Calculated properties

When KHg₂Cl₅ (Immm) is calculated with DSH, the calculated direct gap E_g,dir is 3.289 eV. In the lab, Ti3Cu4 (I4/mmm) shows a volume of 13.86 Å³/atom (diffraction). When Ti₃Cu₄ (I4/mmm) is calculated with GGA-PBEsol, the cell volume per atom is 13 A^3/atom. We ran LAK on LaPt2Pb2 (P4/nmm) and found that its DOS within ~0.2 eV of E_F is 0.554 states/eV per atom. When Cd3HfRh8 (P3m1) (on the lattice of Mg3HfRh8) is calculated with HSE, the calculated energy gap is 0.0 eV. When NbSbTe (P4/nmm) is calculated with HSE, the DOS within ~0.2 eV of E_F is 0.764 states/eV per atom. We ran HSE on Ga₆PSb₅ (Pmmm) (on the lattice of In6PSb5) and found that its calculated energy gap is 0.0 eV. When wurtzite mercury selenide is calculated with GGA-PBEsol, the energy relative to the P63/mmc phase is -105.5 meV per atom. When a nanosheet of As₂Sb₂STe₅ is calculated with LDA, the ionization potential is 4.7 eV. When BaIr2Tl5 (Immm) (at 1.5 GPa) is calculated with r²SCAN, the lattice parameter a is 4.445 Å, the b-axis length is 7.932 Å, the c lattice constant is 11.59 Å, the volumetric mass density is 12.54 g/cc, the average nearest-neighbour interatomic distance is 2.797 Å and the minimum first-shell coordination distance d_min of Ir is 2.614 Å. We ran GGA-PBEsol on GaAlSbAs (Pmm2) and found that its energy at which optical absorption first reaches 10 per micrometre is 1.640 eV, its reflectivity at 589 nm is 40.56 %, its n(589 nm) is 4.212, its optical extinction coefficient at a wavelength of 589 nm is 1.086, its n(193 nm) is 0.839 and its optical extinction coefficient at a wavelength of 193 nm is 2.383. When Cd₇ZnSeTe₇ (R3m) (-1% biaxial strain in the (0001) plane) is calculated with GGA-PBEsol, the cell volume per atom is 32 A^3/atom. When 2H delafossite silver aluminate is calculated with HSE, the calculated direct gap E_g,dir is 4.207 eV. When CuGa2PS2 (I-4m2) is calculated with LDA, the ΔE_f is -0.6 eV/atom. When Ni₃P₂ (P-4m2) (+3% uniaxial strain along [100]) is calculated with r²SCAN, the c lattice constant is 5.764 Å, the volumetric mass density is 6.530 g/cc, the average nearest-neighbour interatomic distance is 2.192 Å, the minimum first-shell coordination distance d_min of P is 2.180 Å, the longest P–X distance (X = first-shell neighbor) is 2.377 Å and the mean ε_trans is -1.210 %. When Cs₃ReH₆ (Fm-3m) is calculated with PET-OMat-S (machine-learned potential), the cell volume per atom is 21 A^3/atom. We ran GGA-PBEsol on CaLaInSn (Amm2) and found that its incompressibility is 49 GPa.